First-principles data

compound  symmetry  system  functional  remark  result  measured
Ca2Mg2Au4AlGa  C222  -4.5% equibiaxial strain in (010), other strain components zero  DFT (PBEsol)  -  lowest zone-centre optic mode frequency (negative when imaginary) 17.72 1/cm  -
LaOs2Al2B  P4/mmm  -  MACE-MPA-0 (machine-learned potential)  without LO-TO splitting  top zone-centre optical mode 495 1/cm  -
KAg3TiSe4  P-43m  -  GAM  -  calculated band gap Eg 1.2 eV  -
cubic BaFeO3  Pm-3m  (111) biaxial strain, ε = +1.2%  DFT-LDA  -  average volume per atom 12 Å³ per atom  unstrained BaFeO3 (R3m): volume = 13.08 Å³/atom (293 K, diffraction)